1. FeSi-type RuSi (P213), +0.75% biaxial strain in the (001) plane: GGA-PBEsol mass per unit volume 8.261 g cm⁻³, mean nearest-neighbour distance 2.382 Å, shortest Ru–X distance (X in the first shell) 2.382 Å, first-shell Ru bond distance (max.) 2.884 Å, (001) out-of-plane strain -0.800 % [observed: unstrained RuSi (FeSi type, P213): density = 8.25 g/cm³]
2. tetragonal GaMn3: SevenNet-l3i5 (machine-learned potential) volume 12 Å³/atom
3. GeSi3 (Pmn21): Tersoff (force field) volume 21 Å³/atom
4. 2H-AsGa, uniaxial [11-20] strain of -2.25%: GFN1-xTB (tight binding) energy relative to the unstrained structure 3.290 meV/atom, uniaxial stress (tension positive) -2.001 GPa
5. NbMoSe3S (P3m1): GFN1-xTB (tight binding) DOS at the Fermi level 1.061 states/eV per atom
6. GeO3Si (Amm2): GGA-PBE (remark: without LO-TO splitting) maximum zone-center phonon frequency (no LO-TO splitting) 891 cm-1
7. rock salt CSn: r²SCAN density of states within about 0.2 eV of the Fermi energy 0.391 states/eV per atom, ⟨vF⟩ 6.825 10⁵ m/s
8. tetragonal Cl6K2Sn: rSCAN effective mass of electrons 0.63 m₀
9. ordered W0.5Mo0.5S2, freestanding sheet, uniaxially strained in-plane by +1%, normal to a shortest lattice vector: Stillinger-Weber (force field) energy relative to the unstrained structure 0.980 meV/atom, uniaxial stress (tension positive) 1.092 N/m
10. trigonal F6Li2Zr, +1% biaxial strain parallel to (0001), zero out-of-plane strain: GGA-PBEsol εs 10
11. R8 Si (R-3), +1% axial strain along [0001] at fixed cross-section: SCC-DFTB (tight binding) calculated minimum direct band gap 0.756 eV [observed: unstrained Si (Fd-3m): smallest direct gap = 3.37 eV (0 K, at Gamma point)]
12. ordered MoSe1.5Te0.5 (Imm2): r2SCAN+rVV10 hole effective mass (harmonic mean over directions) 1.091 m₀
13. GeSSb2Te3, freestanding sheet, uniaxially strained in-plane by +1.5%, normal to a shortest lattice vector: GGA-PBEsol (remark: doubtful) VBM depth below vacuum 5.0 eV
14. ordered In0.25Ga0.25Al0.5N (P3m1): BLYP calculated bandgap 1.4 eV
15. CeGa2 (P6/mmm): GGA-PBEsol enthalpy of formation -0.6 eV atom⁻¹ [observed: formation enthalpy = -213.3 kJ/mol (high-temperature direct synthesis calorimetry)]
16. ordered W0.5Mo0.5SSe (Pm): MACE-MPA-0+D3(BJ) (machine-learned potential) enthalpy of formation -0.8 eV atom⁻¹
17. C36 Laves phase Co2Ta: MACE-MPA-0 (machine-learned potential) volume 13 Å³/atom [observed: Co2Ta (Fd-3m): volume = 12.59 Å³/atom (diffraction)]
18. Se3W (Pm-3m): RPBE bulk modulus 70 GPa
19. L10 CuNi, -2.4% biaxial strain parallel to (001): GGA-PBEsol wavenumber of the lowest-lying optical phonon at the Brillouin zone centre (negative if imaginary) 190.4 cm-1
20. Al3P2As (P3m1), -1.2% uniaxial strain along [0001]: GFN1-xTB (tight binding) energy relative to the unstrained structure 1.117 meV/atom, uniaxial stress (tension positive) -1.390 GPa
21. CrO4Ta (Pmn21), FM state: GGA-PBEsol enthalpy of formation -2.4 eV atom⁻¹
22. GeS, freestanding sheet: WC VBM depth below vacuum 4.7 eV
23. ordered Zr0.125Ti0.875N (P2/m), uniaxial [001] strain of +3.6%: MACE-MPA-0 (machine-learned potential) volume 10 Å³/atom
24. BGaSb2 (R3m), at 3 GPa: MACE-MPA-0 (machine-learned potential) volume 23 Å³/atom